Simulation summary

[DFT-r2SCAN] CuSnSbSe3 (P21/m), (010)-oriented surface, 4.0 Å thin film: ionisation energy = 5.12 eV
[HISS] K2CuVSe4 (Fddd), (100)-oriented surface, 5.5 Å thin film: ionisation energy = 4.47 eV
[mBEEF] Al2SiTe (I-42d), (110)-oriented surface, 18.9 Å thin film: ionisation energy = 5.37 eV
[DFT-r2SCAN] Sr2SiO4 (Fddd), (001)-oriented surface, 6.4 Å thin film: ionisation energy = 5.99 eV
[HSEsol] CuSbTe (Pnma), (110)-oriented surface, 8.2 Å thin film: ionisation energy = 5.26 eV
[DFT-r2SCAN] cotunnite-type MnF2 (Pnma), (001) surface, 13.7 Å film (remark: not the ground state): ionisation energy = 6.04 eV
[MS1] RbK2P (Fm-3m), (110)-oriented surface, 14.0 Å thin film: ionisation energy = 2.43 eV
[DFT-r2SCAN] HgGeSe (Pmn21), (100)-oriented surface, 11.6 Å thin film: ionisation energy = 4.96 eV
[DFT-HSE06] SrTiO3 (P21/m), (010) surface, 3.8 Å film: ionisation energy = 6.24 eV [observed: SrTiO3 (cubic perovskite, Pm-3m): ionisation energy 7.5 eV ((001) face, photoelectron spectroscopy)]
[DFT-HSE06] CaGeO3 (R-3), (11-20) surface, 7.7 Å film: ionisation energy = 7.02 eV
[rMS-RPBEl] BaAg2HfSe4 (I222), (001)-oriented surface, 12.7 Å thin film: ionisation energy = 4.91 eV
[HSE12s] rock-salt PbPo, (001)-oriented surface, 6.6 Å thin film: ionisation energy = 4.62 eV